First-principles data

Compound	Space group	Case	Theory	Remark	Result	measured
tetragonal ZnBaSiGe₂	I4mm	-	LDA	-	density of states within about 0.2 eV of the Fermi energy 0.282 states/eV per atom	-
orthorhombic AuNb	Pmma	lattice parameters set to NbPt values	MS-B86bl	-	density of states within about 0.2 eV of the Fermi energy 0.672 states/eV per atom	-
rhombohedral Al₅N₂P₃	R3m	-	HSE03	-	bulk elastic modulus 112 GPa	-
Heusler Co₂MnGe	-	-1.5% (001) biaxial strain	PET-OMat-S (machine-learned potential)	-	V/N 11.7 A^3/atom	-
orthorhombic Al₃BAs₄	Pmm2	-	M05	-	calculated band gap Eg 2.41 eV	-
trigonal Cu₂MgSrGe₂	P3̄m1	-	PBEsol	-	resistivity–mean free path product in the basal plane 13.35 10⁻¹⁶ Ω m²; ρ0 × λ (∥ c) 16.85 10⁻¹⁶ Ω m²; Hill-averaged Poisson ratio 0.235; longitudinal wave velocity of the polycrystalline aggregate 4.793 km s⁻¹; S-wave velocity of the polycrystalline material 2.820 km s⁻¹; ΘD (elastic) 351.6 K	-
orthorhombic zinc metasilicate	Ibam	-	r²SCAN	without LO-TO splitting	highest phonon wavenumber at q = 0 (without LO–TO splitting) 1126 cm⁻¹	-
L10 iron platinum	-	pressurized to 3 GPa	MEAM (force field)	-	wavenumber of the lowest-lying optical phonon at the Brillouin zone centre (negative if imaginary) 178.5 cm⁻¹	-
Ga3NPAs	P3m1	at 10 GPa	PBEsol	-	cell parameter a 3.562 Å; unit-cell parameter c 8.914 Å; theoretical density 5.578 g/cm³; mean NN distance 2.123 Å; minimum distance from P to its nearest neighbors 2.242 Å; longest center-to-vertex distance in the P coordination polyhedron 2.251 Å	-
Mo3Ag	Pm-3n	-	PBEsol+DMFT	-	maximum dynamically screened moment of a d shell in the paramagnetic state 0.098 μ_B; largest instantaneous d-electron local moment 1.781 μ_B; quasiparticle mass enhancement 1/Z 1.121	-
rock-salt aluminium nitride	-	-2.4% (001) biaxial strain	WC	-	V/N 8.1 A^3/atom	unstrained AlN (P63mc): volume 10.43 Å³/atom (diffraction)
trigonal Al₂MoTi₃	P3̄m1	-	r²SCAN	-	cell parameter a 4.476 Å; unit-cell parameter c 5.511 Å; theoretical density 5.097 g/cm³; mean NN distance 2.690 Å	-